Computed values

Q: What does r2SCAN give for La$_2$Pt$_2$In [P4/mbm]?
A: The cell volume per atom is 24.8 Å^3/atom.

Q: What does r²SCAN+D4 give for selenium monobromide (SeBr) [R$\bar{3}$]?
A: The cell volume per atom is 37.9 Å^3/atom.
In experiments on SeBr (Aea2), the volume is 31.48 Å³/atom (diffraction).

Q: What does r2SCAN give for ThMnNiSi$_2$ [P4$_2$/mmc]?
A: The cell volume per atom is 16.6 Å^3/atom.

Q: What does PBE give for Rb$_2$BeMnO$_4$ [C2]?
A: The cell volume per atom is 14.8 Å^3/atom.

Q: What does r²SCAN+rVV10 give for KNaZnSn [Pmmn]?
A: The cell volume per atom is 30.4 Å^3/atom.

Task: estimate the r²SCAN+U result for Cs$_3$Fe$_2$Cl$_9$ [P$\bar{3}$m1].
Answer: cell volume per atom 28.7 Å^3/atom
Experimentally, Cs3Fe2Cl9 (P63/mmc) has a volume of 28.79 Å³/atom (diffraction).

Q: What does r2SCAN give for CeAu4Bi [P63mc]?
A: The cell volume per atom is 22.0 Å^3/atom.

Q: What does r2SCAN give for YScH3 [Fd-3m]?
A: The cell volume per atom is 12.4 Å^3/atom.

Q: What does PBE give for RuAl2 [Fddd]?
A: The cell volume per atom is 14.1 Å^3/atom.

Q: What does r2SCAN give for Na$_2$MgI$_4$ [I$\bar{4}$]?
A: The cell volume per atom is 43.8 Å^3/atom.

Q: What does r2SCAN give for NaV2F6 [C2/m]?
A: The cell volume per atom is 12.8 Å^3/atom.

Task: estimate the r²SCAN+U result for Co$_3$O$_2$(BO$_3$) [P2/m].
Answer: cell volume per atom 9.4 Å^3/atom
Experimentally, Co3O2(BO3) (Pbam) has a volume of 9.47 Å³/atom (diffraction).